Simulation summary

| Formula | Space group | System | experiment | Functional | Result |
|---|---|---|---|---|---|
| Rh6B2Sn5 | P-62m, hexagonal | uniaxial strain ∥ [11-20]: -0.8% | unstrained Rh6B2Sn5 (P-62m): a = 6.548, c = 5.573 Å | PBEsol | cell length a 6.583 Å; lattice parameter c 5.555 Å; ρ_calc 9.874 g/cc; average nearest-neighbor distance ⟨dNN⟩ 2.373 Å; shortest bond length from Sn to its first coordination sphere 2.632 Å; longest Sn–X distance (X = first-shell neighbor) 2.857 Å |
| NbW3S7Se | P3m1, trigonal | - | - | r²SCAN+D3(BJ) | cell length a 3.223 Å; lattice parameter c 24.78 Å; ρ_calc 7.058 g/cc; average nearest-neighbor distance ⟨dNN⟩ 2.431 Å; shortest bond length from S to its first coordination sphere 2.407 Å; longest S–X distance (X = first-shell neighbor) 2.446 Å |
| ordered AlSb0.5As0.5 | R3m, rhombohedral | ε_biax = -0.8% in the (0001) plane | - | PBE | cell length a 4.197 Å; lattice parameter c 20.85 Å; ρ_calc 3.926 g/cc; average nearest-neighbor distance ⟨dNN⟩ 2.535 Å; shortest bond length from Al to its first coordination sphere 2.487 Å; longest Al–X distance (X = first-shell neighbor) 2.688 Å |
| ordered Hf0.5Ti0.5N | Pmmn, orthorhombic | ε_biax = +1.5% in the (001) plane | - | PBE | cell length a 3.172 Å; b 4.480 Å; lattice parameter c 6.170 Å; ρ_calc 9.634 g/cc; average nearest-neighbor distance ⟨dNN⟩ 2.185 Å; shortest bond length from Hf to its first coordination sphere 2.197 Å |
| SbTaAs2I2 | P-6m2, hexagonal | - | - | PBE+D3(BJ) | cell length a 3.878 Å; lattice parameter c 12.93 Å; ρ_calc 6.966 g/cc; average nearest-neighbor distance ⟨dNN⟩ 2.891 Å |
| SrHf5 | P2/m | +2.25% uniaxial strain along [010] | - | r2SCAN | cell length a 6.055 Å; b 3.251 Å; lattice parameter c 7.805 Å; ρ_calc 10.64 g/cc; average nearest-neighbor distance ⟨dNN⟩ 3.071 Å; shortest bond length from Sr to its first coordination sphere 3.246 Å |
| V2Rh3Ge | P63/mmc, hexagonal | - | - | PBE | cell length a 5.268 Å; lattice parameter c 7.336 Å |
| ordered Sn0.5Si0.5O2 | C2, monoclinic | - | - | LDA | cell length a 5.164 Å; b 9.246 Å; lattice parameter c 8.696 Å; ρ_calc 3.372 g/cc; average nearest-neighbor distance ⟨dNN⟩ 1.690 Å; interaxial angle β in the conventional cell 90.26 degrees |